At the LDA level, CaCu4As2 (R-3m) shows a volume of 15 Å³/atom. According to SevenNet-0 (machine-learned potential), hcp Ni (P6₃/mmc, #194) has a volume of 11 Å³/atom. Measurements on Ni (Fm-3m) find a volume of 10.94 Å³/atom (diffraction). At the PBEsol+D3 level, Ba₂LaSbO₆ (C2/m, #12) shows a volume of 16 Å³/atom. According to HSE06, LaScS₂ (R3̄m, #166) has a volume of 21 Å³/atom. At the HSE03 level, PtAgCu₃ (R3m, #160) shows a volume of 14 Å³/atom. According to r2SCAN+rVV10, Ti₄GaN₂S (P6̄m2, #187) has a volume of 12 Å³/atom. According to HSE06, Sc₂InGaO₆ (P3̄m1, #164) (under 6 GPa pressure) has a volume of 12 Å³/atom. At the r²SCAN level, Cs₃RbAu₂P₂ (Pm, #6) shows a volume of 34 Å³/atom. According to SCAN, Ti₄Nb₃ (R3̄m, #166) has a volume of 17 Å³/atom. At the r2SCAN+D3(BJ)+SOC level, ScPt₂In (Cmcm, #63) shows a volume of 17 Å³/atom. According to N12, SrMg5N2Sb2 (I4/mmm) has a volume of 18 Å³/atom. At the AM05 level, Zn₂Hg₂SSeTe₂ (Fmm2, #42) shows a volume of 28 Å³/atom. According to HSE06+D3, Hf₂SnS₆ (P3̄m1, #164) (under 1.5 GPa pressure) has a volume of 22 Å³/atom. According to HSE06, PdGe (P213) has a volume of 16 Å³/atom. Measurements on PdGe (Pnma) find a volume of 15.75 Å³/atom (diffraction). At the Buckingham (force field) level, TiO₂ (Pna2₁, #33) (-2% axial strain in the [010] direction) shows a volume of 25 Å³/atom. In the lab, unstrained TiO2 (P42/mnm) shows a volume of 10.39 Å³/atom (diffraction). At the PBEsol level, BaCd₂C₃N₆ (C2/m, #12) shows a volume of 15 Å³/atom. According to PBEsol, Mg₄IrCuGe₂ (P6̄m2, #187) has a volume of 17 Å³/atom. According to LDA, Zn₃Al (C2/m, #12) has a volume of 14 Å³/atom. According to PET-OMat-S (machine-learned potential), TaCo₂Al (P4/mmm, #123) has a volume of 13 Å³/atom. According to EAM (force field), TaPt₅ (C2/m, #12) has a volume of 16 Å³/atom. At the r²SCAN level, MoRuIrO₆ (P3m1, #156) (-1% isotropic strain within the (0001) plane) shows a volume of 10 Å³/atom. According to GFN1-xTB (tight binding), AlGa3P2AsSb (Pmm2) has a volume of 24 Å³/atom. According to HSE06, SrBi5 (C2/m) has a volume of 33 Å³/atom. At the mBEEF level, CN (Pnnm) (-4.5% biaxial strain in the (010) plane) shows a volume of 6 Å³/atom.